r²SCAN+rVV10 run on Hg8Cd15MoSe16S8 [P1] finished: volume = 27 Å³/atom
DFT (PBEsol) run on Mg3Nb6O11 [#164] finished: volume = 12 Å³/atom [measured: volume 11.80 Å³/atom (diffraction)]
r2SCAN meta-GGA run on Hf4C3 [#166] finished: volume = 14 Å³/atom
r2SCAN meta-GGA run on Zr4CuN2 [#63] finished: volume = 15 Å³/atom